Computed values

| compound | space group | case | method | remark | highest zone-center phonon [cm⁻¹] | lab value |
|---|---|---|---|---|---|---|
| trigonal BaLaZn$_{2}$Ge$_{2}$ | P-3m1, no. 164 | - | DFT-PBEsol | without LO-TO splitting | 226 | - |
| Zn6SSe2Te3 | P3m1 | - | PET-OMAD-S (machine-learned potential) | without LO-TO splitting | 304 | - |
| orthorhombic FrK$_{3}$Cl$_{4}$ | Cmmm, no. 65 | - | PET-MAD-S 1.6 (machine-learned potential) | without LO-TO splitting | 157 | - |
| CsMgZn3As3 | Pmm2 | - | DFT-PBEsol | without LO-TO splitting | 308 | - |
| α-copper(I) gallium oxide | - | - | hybrid DFT (HSE06) | without LO-TO splitting | 729 | highest zone-centre phonon 729 cm⁻¹ (rhombohedral delafossite, Raman spectroscopy) |
| tetragonal Ag$_{2}$Au | I4/mmm, no. 139 | lattice fixed to that of Pd$_{2}$Au | PET-OMat-S (machine-learned potential) | without LO-TO splitting | 188 | - |
| orthorhombic NbGa | Cmcm, no. 63 | - | HISS | without LO-TO splitting | 314 | - |
| Mg3Sc2Fe | P4/mmm | - | MACE-MPA-0 (machine-learned potential) | without LO-TO splitting | 239 | - |
| hexagonal Sr$_{2}$NiCuSb$_{2}$ | P-6m2, no. 187 | +2.4% biaxial strain parallel to (0001) | DFT-PBEsol | without LO-TO splitting | 183 | - |
| tetragonal BaScF$_{5}$ | P4/mmm, no. 123 | - | PET-MAD-S 1.6 (machine-learned potential) | without LO-TO splitting | 476 | - |
| orthorhombic Sc$_{4}$Sb$_{2}$AsTe | Cmmm, no. 65 | - | hybrid DFT (HSE06) | without LO-TO splitting | 261 | - |
| rhombohedral barium hexafluorohafnate | R-3m, no. 166 | - | r2SCAN+D3(BJ)-ATM | without LO-TO splitting | 611 | - |
| trigonal MgCdSnS$_{3}$ | P3m1, no. 156 | +1% biaxial strain parallel to (11-20), zero out-of-plane strain | DFT-PBEsol | without LO-TO splitting | 283 | - |
| orthorhombic germanium ditelluride | Pbcn, no. 60 | +4.5% [100]/[001] shear strain | DFT-PBEsol | without LO-TO splitting | 154 | - |
| rhombohedral CsTlBr$_{2}$ | R-3m, no. 166 | - | PET-OMAD-S (machine-learned potential) | without LO-TO splitting | 88 | - |
| FePtAl2 | P4/mmm | - | DFT (LDA) | without LO-TO splitting | 465 | - |